Calculated properties

| Compound | Symmetry | System | Theory | Result | experiment |
|---|---|---|---|---|---|
| c-boron nitride(110) surface | - | 11.5 Å film | r2SCAN | calculated E_g (direct) 3.575 eV | BN (hexagonal (layered), P63/mmc): smallest direct gap 6.42 eV (film, 300 K, photocurrent excitation spectroscopy) |
| Na2S | Pnma | neutral Na vacancy (4-fold site), 24-atom cell | PBEsol | calculated maximum bandgap in the neighbourhood of the Fermi energy 2.204 eV; calculated E_gap (HOMO-LUMO) 0.000 eV | - |
| K3Sb | P63/mmc | (0001) surface, 16.0 Å film | PBEsol | mean distance to the closest neighbouring atom 3.519 Å; geometric slab thickness excluding atomic radii 14.20 Å; min. internuclear distance 3.476 Å | - |
| Sr₂H₃I | P3̄m1 | neutral H vacancy (12-fold site), 24-atom cell | r2SCAN | mean radial shift ⟨Δr⟩ of the defect's first neighbours (negative if inward) -0.007 Å; max. displacement of host atoms 0.049 Å | - |